| compound | symmetry | case | theory | remark | result | measured |
|---|---|---|---|---|---|---|
| InGaAl2N4 | P-42m | +2% biaxial strain in the (001) plane, other dimensions held | TASK | - | computed smallest valence-to-conduction band gap at the same k-point 2.843 eV | - |
| Ba2Cu2CoO2S2 | I4/mmm | at 3 GPa | PBEsol | - | unit cell dimension a 3.827 Å; cell length c 19.46 Å; mass density 6.486 g cm⁻³; average nearest-neighbor distance ⟨d_NN⟩ 2.279 Å; minimum distance from O to its nearest neighbors 1.914 Å; d_max from O to its first coordination shell 1.914 Å | Ba2Cu2CoO2S2 (I4/mmm) at ambient pressure: a = 4.064, c = 18.887 Å (298 K, time-of-flight neutron powder diffraction) |
| Hf3In3Al2 | P-62m | - | PBEsol | - | elastic stiffness c33 167.7 GPa; elastic stiffness c44 94.95 GPa; Voigt-Reuss-Hill Poisson ratio ν_VRH 0.255; longitudinal acoustic velocity (polycrystalline average) 4.314 km s⁻¹; polycrystalline shear wave velocity 2.474 km s⁻¹; Debye characteristic temperature from elastic data 301.1 K | - |
| SnPb3O6 | R3 | - | PBEsol | - | orientationally averaged effective hole mass (harmonic average) 1.147 m_0; G_H 15.09 GPa; Young's modulus E in the Hill approximation 38.47 GPa; largest normal-mode wavenumber at the simulation cell's Brillouin-zone center 527.2 1/cm; Voigt-Reuss-Hill Poisson ratio ν_VRH 0.275; longitudinal acoustic velocity (polycrystalline average) 2.506 km s⁻¹ | - |
| As3S3O2 | I4/mmm | - | HSE06+D3(BJ) | - | V/N 15.3 Å³ per atom | - |
| YPdSi2 | R-3m | - | MACE-MPA-0 (machine-learned potential) | - | formation enthalpy -0.76 eV per atom | - |
| BaBi2B2O7 | R32 | - | r²SCAN+D3(BJ)-ATM | - | formation enthalpy -2.18 eV per atom | - |
| BaY2O4 | Fd-3m | +2.25% biaxial strain in the (110) plane | PBEsol | - | V/N 17.6 Å³ per atom | - |
| inverse Heusler Fe2CoGe | - | - | RPA@PBEsol | doubtful: it includes the strain energy of another functional's geometry | formation enthalpy -0.15 eV per atom | - |
| ScSi2 | P21/m | on the lattice of TiSi2 | r2SCAN | - | average nearest-neighbor distance ⟨d_NN⟩ 2.478 Å; mean distance between the scandium site and the 10 closest atoms 2.658 Å | - |
| RhCuAs | F-43m | - | HSEsol+SOC | - | electronic DOS in a window of about ±0.2 eV centered on the Fermi energy 0.494 states/eV per atom; mean Fermi speed 7.836 10⁵ m/s | - |
| InAl4P3As2 | Imm2 | -3.6% biaxial strain in the (001) plane | r2SCAN | - | elastic strain energy 23.72 meV per atom; average in-plane normal stress (+ tensile, − compressive) -4.898 GPa | - |
| NbTi3Si4 | Pm | - | r2SCAN | - | V/N 14.9 Å³ per atom | - |
| Nb4Cr | I4/m | - | r2SCAN | - | lowest Γ-point phonon frequency excluding acoustic modes (imaginary reported as negative) 148.8 1/cm | - |
| NiCu3In2 | P-3m1 | - | r2SCAN | - | computed band gap 0.00 eV | - |
| Sc3LiIn3Si2 | P-62m | - | PET-OMAD-S (machine-learned potential) | - | incompressibility 77 GPa | - |